Simulation summary

PBE+U gives SrCr$_2$SnO$_6$ (strontium chromium tin oxide) in Amm2 a volume per atom of 11.9 A^3/atom.

PBE predicts that In2Ga2SeTe3 in Fmm2 (at 4.5 GPa) has a lattice parameter a of 6.531 Å, a b lattice parameter of 11.25 Å, a c of 11.36 Å, a mass per unit volume of 6.616 g/cc and a mean NN distance of 2.734 Å.

Experimentally, unstrained BaMg2Bi2 (P-3m1) has a volume of 33.63 Å³/atom (diffraction). r²SCAN+rVV10 gives the Ba-Mg-Bi compound BaMg$_2$Bi$_2$ in P$\bar{3}$m1 (biaxially strained by +3% in the (0001) plane) a volume per atom of 35.3 A^3/atom.

PBE gives PrCo₂Si₂ in I4/mmm (using the PrAg₂Si₂ cell parameters) a mean NN distance of 2.573 Å and an average nearest-neighbor distance at the 4-coordinate Co site of 2.358 Å.

Stillinger-Weber (force field) gives ZnHg$_3$Te$_4$ (zinc mercury telluride) in Cm (remark: without LO-TO splitting) an ω$_{max}$(Γ) of 254 1/cm.

PBE+U gives Eu$_2$Cu$_3$Si$_5$ (europium copper silicide) in Ibam a largest local magnetic moment (spin contribution) of 6.680 μ_B.

PBE gives a two-dimensional structure of WMoTe$_4$ (tungsten molybdenum telluride) an effective mass of electrons of 0.43 m_0.

r²SCAN gives Hf1 S3 Se7 Ti4 in P3m1 a N(E) within ~0.4 eV of E$_F$ of 0.190 states/eV per atom.